Computed values

Task: estimate the HSEsol result for palladium boride (PdB) (No. 129).
Answer: calculated E_g 0.0 eV

Q: What does RPA@r2SCAN give for HfZrCoNi intermetallic (No. 38)?
A: The formation energy per atom is -0.4 eV per atom.

Task: estimate the r²SCAN result for GaOPS₃ (No. 1) (ε = +2.4% along [001], all other strain components zero).
Answer: calculated minimum direct band gap 3.412 eV

Q: What does HSE give for CGe₂Si₄Sn (No. 6) (ε_biax = +2% in the (001) plane)?
A: The density of electronic states g(E) within roughly 0.2 eV on either side of the Fermi level is 0.064 states/eV per atom, the E(ε) − E(0) is 9.282 meV per atom and the average of the two in-plane principal stresses (tension taken as positive) is 3.733 GPa.

Task: estimate the GGA-PBEsol result for barium calcium zinc oxide (BaCa₂ZnO₄) (No. 65).
Answer: average ε_∞ 4.544 and directionally averaged long-wavelength refractive index 2.132

Task: estimate the GGA-PBEsol result for Fr2AgSbBr2Cl4 (I4/mmm).
Answer: electron effective mass 0.32 m0

Q: What does HSE give for FO₄RuSr (No. 12)?
A: The formation energy per atom is -1.7 eV per atom.

Q: What does MACE-MPA-0 (machine-learned potential) give for Mg₃S₂Se₄Zn₃ (No. 8) (uniaxially strained by +1% along [010])?
A: The E(ε) − E(0) is 0.427 meV per atom and the stress along the uniaxial loading direction (positive for tension) is 0.562 GPa.

Q: What does r²SCAN give for LiMoOsAl intermetallic (No. 216) (ε_biax = +1.2% in the (001) plane)?
A: The ρ_calc is 9.546 g/cm³, the ⟨d_NN⟩ is 2.625 Å, the shortest center-to-vertex distance in the Li coordination polyhedron is 2.625 Å, the maximum distance from Li to its first-shell neighbors is 2.625 Å and the out-of-plane strain ε_⊥ for the (001) orientation is -1.249 %.

Q: What does HSE give for ScMnAu₄ intermetallic (No. 123)?
A: The magnetic moment per atom is 0.7 μB per atom.

Task: estimate the BEEF-vdW result for Pt₂Se₅TaTe (No. 8).
Answer: density of electronic states g(E) within roughly 0.4 eV on either side of the Fermi level 0.344 states/eV per atom

Task: estimate the PET-OMAD-S (machine-learned potential) result for ordered Sc₀.₅In₀.₂₅Al₀.₂₅N (No. 160) (under biaxial strain of +2.25% in the (0001) plane, other dimensions fixed).
Answer: E(ε) − E(0) 16.32 meV per atom and average of the two in-plane principal stresses (tension taken as positive) 10.40 GPa

Task: estimate the revM11 result for half-Heusler HfPdSn (No. 216) (ε_biax = +2.4% in the (111) plane).
Answer: calculated E_g 3.8 eV

Q: What does PET-OMAD-S (machine-learned potential) give for Nb3Rh (Fm-3m)?
A: The cell volume per atom is 16 Å³/atom.
In the lab, Nb3Rh (Pm-3n) shows a volume of 16.73 Å³/atom (diffraction).

Task: estimate the HSE result for Zr3Pd4Bi3As (I222).
Answer: hole effective mass (harmonic mean over directions) 0.349 m0 and energy relative to the composition-weighted average of Zr₃Pd₄As₄ and Zr₃Pd₄Bi₄ in their I4̄2m forms 29.32 meV per atom

Task: estimate the GGA-PBEsol result for BaZnAl₃ intermetallic (No. 107).
Answer: cell volume per atom 22 Å³/atom

Task: estimate the r²SCAN result for BiKSeTe (No. 160).
Answer: a 4.421 Å, lattice parameter c 23.95 Å, ρ_calc 5.587 g/cm³, ⟨d_NN⟩ 3.113 Å and mean bond length at the Te site for 6-fold coordination 3.346 Å

Task: estimate the revTPSS result for O₈SiTiZr₂ (No. 44) (remark: doubtful: it includes the strain energy of another functional's geometry).
Answer: formation energy per atom -3.0 eV per atom

Task: estimate the HSE result for AlBInP₃ (No. 156) (lattice parameters set to InAlBAs₃ values).
Answer: lowest Γ-point phonon frequency excluding acoustic modes (imaginary reported as negative) 78.38 cm⁻¹

Q: What does optB88-vdW give for ordered YSc₀.₅In₀.₅N₂ (No. 65) (remark: without LO-TO splitting)?
A: The highest Γ-point phonon frequency is 604 cm⁻¹.

Q: What does r2SCAN+D3(BJ)-ATM give for Ca3LaY3O9 (R3)?
A: The average ε_∞ is 3.681, the directionally averaged long-wavelength refractive index is 1.919 and the Δn (n_e − n_o) is -0.025.

Q: What does HSE give for Sc3CuAl3Si2 (P-62m)?
A: The density of electronic states g(E) within roughly 0.2 eV on either side of the Fermi level is 0.381 states/eV per atom.

Q: What does HSE give for strontium zirconate (SrZrO₃) (No. 194)?
A: The calculated E_g is 4.9 eV.

Task: estimate the HSE result for niobium titanium carbide (NbTiC) (No. 59).
Answer: calculated E_g 0.0 eV

Task: estimate the r2SCAN+SOC result for gallium nitride (Ga₂N) (No. 166).
Answer: density of electronic states g(E) within roughly 0.2 eV on either side of the Fermi level 0.177 states/eV per atom

Task: estimate the r2SCAN-L result for H₃LiS₂ (No. 12) (remark: doubtful).
Answer: hole effective mass (harmonic mean over directions) 1.535 m0

Q: What does r2SCAN+D3(BJ) give for ordered Sr₀.₅Ca₀.₅HfN₂ (No. 99)?
A: The calculated E_g is 2.1 eV.

Task: estimate the SG4 result for CaLaZnTaO6 (Cm).
Answer: calculated minimum direct band gap 3.752 eV

Q: What does r²SCAN give for ClF₆K (No. 148) (uniaxially strained by +1.5% along [112̄0])?
A: The lowest Γ-point phonon frequency excluding acoustic modes (imaginary reported as negative) is 60.74 cm⁻¹, the average ε_∞ is 2.461 and the directionally averaged long-wavelength refractive index is 1.569.

Task: estimate the LDA result for ScBr3 (Pm-3m).
Answer: static dielectric constant κ 28

Q: What does GGA-PBEsol give for CNVW (No. 6)?
A: The average V-site bond length (6 nearest neighbors) is 2.108 Å.

Q: What does rVV10 give for ordered W₀.₅Mo₀.₅O₂ (No. 160)?
A: The cell volume per atom is 12 Å³/atom.